DFT results

F₂OSe (Pca2₁, orthorhombic) was studied in r2SCAN+rVV10, where its effective mass of electrons along the crystallographic c axis equals 0.61 m_0, its me*[100] equals 1.1 m_0 and its conduction-band effective mass along b equals 6.1 m_0.

C₁₅H₁₅F₂N₃O₄S (P1̄, triclinic) was studied in r2SCAN+rVV10, where its hole mass 20° off the (010) normal equals 6.3 m_0, its m*h (10° off [101̄]) equals 8.7 m_0 and its m*h (14° off [111]) equals 36 m_0.

Within r²SCAN, Co₂RhTi₅Zr₂ (P4/mbm, tetragonal) is found to have a ΔHf of -0.33 eV per atom.

Au₃C₃Ta₂V₄ (C2/c, monoclinic) was studied in r²SCAN, where its electronic density of states at the Fermi level N(EF) equals 0.66 per eV per atom.

Within r²SCAN, double perovskite La₂NaO₆Os is found to have a mean Bader charge on sodium atoms of 0.86 e, a mean Bader charge on lanthanum atoms of 2.17 e, a mean Bader charge on osmium atoms of 2.28 e and a mean Bader charge on oxygen atoms of -1.25 e.

Within r²SCAN, Ag₃Au₄Cu (I4/mmm, tetragonal) is found to have a ΔHf of -0.05 eV per atom.

Within r²SCAN, Ni7Pt4Ge (Cm) is found to have an electric field gradient Vzz at Ge of 6.34 ×10²¹ V/m², an EFG asymmetry parameter η at the Ge site of 0.52, a magnitude of e²qQ/h at the Ge site of 30.0 MHz and a highest nuclear quadrupole resonance frequency of germanium of 4.90 MHz.

Within r²SCAN, Ag₂Pd₃Sn (Cmmm, orthorhombic) is found to have a DOS at EF with SOC of 0.25 per eV per atom.

AsKNaSe₃ (Cmcm, orthorhombic) was studied in r2SCAN+rVV10, where its reflectivity (450 nm) equals 17 %, its reflectivity (550 nm) equals 17 %, its reflectivity (633 nm) equals 17 % and its reflectivity (650 nm) equals 17 %.

Rh₂Sc₇Se₂ (Imm2, orthorhombic) was studied in r²SCAN, where its (ρλ)_max (worst transport axis) equals 69.9 ×10⁻¹⁶ Ω m².

Sr5TaN5 (Pbcm) was studied in r²SCAN, where its G equals 37.8 GPa, its Young's modulus (Y) equals 98.0 GPa, its Poisson coefficient equals 0.30, its ρ_calc equals 5.44 g/cm3, its modulus of hydrostatic compression equals 79.7 GPa and its A^U equals 0.34.

Y6CuTe2 (P-62m) was studied in r2SCAN+rVV10, where its (ρλ)_max (worst transport axis) equals 58.4 ×10⁻¹⁶ Ω m² and its current spin polarisation P equals 20 %.

Heusler Ru₂SiTi was studied in r²SCAN, where its elastic stiffness C11 equals 499 GPa, its elastic stiffness C12 equals 150 GPa and its elastic stiffness C44 equals 134 GPa.

As₂Rb₃ (C2/c, monoclinic) was studied in r2SCAN+rVV10, where its (ρλ)_max (worst transport axis) equals 127 ×10⁻¹⁶ Ω m² and its current spin polarisation P equals -100 %.

Within r²SCAN, O₈P₂PbZr (C2/m, monoclinic) is found to have a number of electrons in occupied 3p states per P atom of 1.0, a P 3p-band center vs. VBM (occupied states) of -4.93 eV, a number of electrons in occupied 2p states per O atom of 5.0 and an O 2p-band center vs. VBM (occupied states) of -2.69 eV.

Within r2SCAN+rVV10, ClFH₂Rb₄ (P2/m, monoclinic) is found to have an effective electron mass at 17° to the a* axis of 0.50 m_0, a conduction-band effective mass along b of 0.54 m_0 and an electron effective mass in a direction tilted 17 degrees from the c axis of 0.55 m_0.

CaO₅Ti₂ (Pmmn, orthorhombic) was studied in r2SCAN shifted to the HSE06 gap, where its n(0) equals 1.97, its high-frequency dielectric constant ε∞ equals 3.89, its real part of the complex refractive index at 589 nm equals 2.01, its long-wavelength birefringence equals 0.125, its birefringence (λ = 589 nm) equals 0.130 and its constringence equals 33.

Within r2SCAN shifted to the HSE06 gap, Cs₃F₆Ru (C2/m, monoclinic) is found to have a photon energy at which the direct absorption coefficient reaches 1 μm⁻¹ of 2.81 eV, a computed E_onset − Eg of 0.04 eV, a photon energy at which the direct absorption coefficient reaches 10 μm⁻¹ of 7.25 eV, an α_dir(589 nm) of 0.00 per μm and a maximum theoretical PV efficiency for a 0.5-micrometer-thick absorber (direct absorption only) of 1.1 %.

Within r²SCAN, AgGd₅S₈ (I4̄, tetragonal) is found to have an average electron effective mass of 1.00 m_0.

AcCl₆NaPb (P4₂nm, tetragonal) was studied in r2SCAN+rVV10, where its mean Na Bader volume equals 9.3 Å^3, its mean Pb Bader volume equals 24.4 Å^3, its mean Ac Bader volume equals 25.0 Å^3 and its mean Cl Bader volume equals 37.2 Å^3.

BiFO (P2₁/c, monoclinic) was studied in r²SCAN, where its volume equals 16.8 A^3/atom. Experiment gives BiFO (P4/nmm) a volume of 14.66 Å³/atom (diffraction).

Br₆Cs₂Cu₂Pb (C2/m, monoclinic) was studied in r2SCAN+rVV10, where its VB1–VB2 splitting equals 0.01 eV.

LiPdPt₆ (Fm3̄m, cubic) was studied in r²SCAN, where its mean Li Bader volume equals 3.0 Å^3, its mean Pd Bader volume equals 13.1 Å^3 and its mean Pt Bader volume equals 16.9 Å^3.

Within r²SCAN, CuPdScZn (F4̄3m, cubic) is found to have an unscreened free-electron (Drude) plasma energy of 6.18 eV, a lowest plasmon energy of 2.28 eV, a photon-energy span of the clear window above the plasmon of 0.00 eV, a plasmonic quality factor −ε1/ε2 at 633 nm of 2.0, an opaque-surface solar absorptance α_sol of 31 % and a T_vis of a 10 nm film of 66 %.